Simulation summary

rhombohedral Sc2GeTe in No. 166 by DFT-r2SCAN => calculated energy gap 0.0 eV
NaBeN in Cmce by DFT-HSE06 => calculated energy gap 2.4 eV
tetragonal zinc silicon nitride in No. 115 by DFT-HSE06 => calculated energy gap 4.1 eV
tetragonal tin monosulfide in No. 82 by G0W0 with spin-orbit coupling => calculated energy gap 1.8 eV [measured: SnS (orthorhombic): band gap 1.09 eV (indirect, bulk)]
PbLa7GaAl7O24 in P1 by r2SCANh => calculated energy gap 1.7 eV
monoclinic LiAlTa2Nb2O12 in No. 12 by DFT-r2SCAN => calculated energy gap 3.1 eV
monoclinic BaHg2S3 in No. 5 by DFT-HSE06 => calculated energy gap 3.1 eV
coesite (silica) by DD-r2SCANH => calculated energy gap 10.2 eV [measured: SiO2 (phase not stated): band gap 9.0 eV (300 K)]
monoclinic TlZnB5O10 in No. 14 by DFT-HSE06 => calculated energy gap 3.7 eV
monoclinic CaYScHfO6 in No. 7 by DFT-HSE06 => calculated energy gap 6.3 eV
trigonal NbTeSe in No. 164 by r2SCAN+rVV10 => calculated energy gap 0.0 eV
tetragonal Ca2Sb in No. 139 by DFT-HSE06 => calculated energy gap 0.4 eV
CrWSiO8 in C2221 by r2SCAN+rVV10 => calculated energy gap 1.7 eV
ZnSc3InGa4TiO15 in C2/m by DD-RSH-CAM with spin-orbit coupling => calculated energy gap 5.9 eV
monoclinic Lu4Ta12O35S in No. 8 by r2SCANh => calculated energy gap 3.5 eV
Ag15AuGa8B8O32 in I-4 by r2SCANh => calculated energy gap 1.4 eV
orthorhombic HfCo2Si2 in No. 57 by DFT-r2SCAN => calculated energy gap 0.0 eV
cubic Mg(CN)2 in No. 215 by DFT-r2SCAN => calculated energy gap 6.9 eV
Cu15Se8 in P21 by DFT-r2SCAN => calculated energy gap 0.0 eV
Nd2O3 in P-3m1 by DFT-HSE06 (remark: 4f levels left out) => calculated energy gap 5.3 eV [measured: band gap 4.8 eV (optical spectra)]
orthorhombic LaOSe in No. 64 by DFT-HSE06 => calculated energy gap 1.4 eV
YbHf6O10N2 in P1 by DFT-HSE06 => calculated energy gap 1.8 eV
orthorhombic BaSrSiS4 in No. 62 by DFT-HSE06 => calculated energy gap 3.9 eV
hexagonal KNbO2 in No. 194 by HSE06 with spin-orbit coupling => calculated energy gap 1.8 eV